Calculated properties

[DFT-PBEsol] Ti2Cu (I4/mmm): volume = 14.9 Å³ per atom
[DFT (LDA)] Sc2HfZrCo4In2 (Amm2): volume = 15.7 Å³ per atom
[RPBE] C (Fd-3m): volume = 5.8 Å³ per atom; vs experiment: volume = 5.67 Å³/atom (293 K, diffraction)
[DFT-PBE] In4PAs3 (Pmm2): volume = 29.1 Å³ per atom
[PBE+D3(BJ)] ScSbSe2Te (R3m): volume = 26.1 Å³ per atom
[DFT-PBE] Al3Mo3SiGe2 (C2): volume = 15.0 Å³ per atom
[DFT-PBEsol] IrWO4 (P-42_1m): volume = 11.0 Å³ per atom
[SevenNet-0 (machine-learned potential)] MgCO3 (Pnma): volume = 10.0 Å³ per atom; vs experiment: MgCO3 (R-3c): volume = 9.31 Å³/atom (297 K, diffraction)
[PET-OMAD-S+D3(BJ) (machine-learned potential)] TiSnF8 (Cmmm): volume = 12.6 Å³ per atom
[Stillinger-Weber (force field)] CdTe: volume = 34.4 Å³ per atom; vs experiment: volume = 34.01 Å³/atom (diffraction)
[SevenNet-0+D3(BJ) (machine-learned potential)] TiHfN2Cl2 (P2_1/m): volume = 17.8 Å³ per atom
[DFT-PBEsol] Pd2GeSi (Pmn2_1): volume = 15.2 Å³ per atom
[SevenNet-l3i5+D3(BJ) (machine-learned potential)] NbTaLi2O6 (R-3): volume = 10.8 Å³ per atom
[PET-OMAD-S (machine-learned potential)] Cd2SrBa (Fm-3m): volume = 33.6 Å³ per atom
[DFT-PBEsol] NaRbS3 (Cmc2_1) (remark: doubtful): volume = 26.9 Å³ per atom
[PET-MAD-S 1.6 (machine-learned potential)] AlGa2YN4 (P3m1): volume = 12.7 Å³ per atom
[DFT (LDA)] PtPd3Ge4 (Pm): volume = 15.7 Å³ per atom
[revPBE+D3] ZnCdBe2Se4 (Cm): volume = 20.6 Å³ per atom
[DFT-PBEsol] perovskite NiKF3 (Pm-3m): volume = 12.8 Å³ per atom
[DFT (r2SCAN)] Hf7TiC5 (Cm): volume = 14.8 Å³ per atom
[DFT-PBE] Ta3CoW2Mo3 (R3): volume = 16.2 Å³ per atom
[PET-OMAD-S (machine-learned potential)] Ta3CN2 (Amm2): volume = 11.5 Å³ per atom
[MACE-MPA-0 (machine-learned potential)] MoTaN2 (P-3m1): volume = 10.5 Å³ per atom
[GFN1-xTB (tight binding)] Al3PAs2 (Imm2): volume = 21.5 Å³ per atom
[PET-OMAD-S (machine-learned potential)] ThCr2Si2-type BaPd2As2 (I4/mmm): volume = 20.6 Å³ per atom
[DFT (r2SCAN)] Nb3TaO10 (Cm): volume = 13.8 Å³ per atom
[PET-MAD-S 1.6 (machine-learned potential)] KGaF4 (I-4m2): volume = 15.7 Å³ per atom; vs experiment: KGaF4 (Pnma): volume = 14.56 Å³/atom (diffraction)
[SevenNet-0 (machine-learned potential)] Ba4Mg2P3Cl3 (C2/m): volume = 32.7 Å³ per atom
[DFT (r2SCAN)] Rb2Sn2O3 (R-3m): volume = 23.3 Å³ per atom; vs experiment: volume = 23.07 Å³/atom (diffraction)
[DFT (LDA)] Cs2GeCl6 (Fm-3m): volume = 26.5 Å³ per atom; vs experiment: volume = 29.56 Å³/atom (diffraction)
[PET-MAD-S 1.6 (machine-learned potential)] GaNaTe2 (I-42d): volume = 33.8 Å³ per atom
[PET-OMAD-S (machine-learned potential)] Si3C2 (Cm): volume = 11.8 Å³ per atom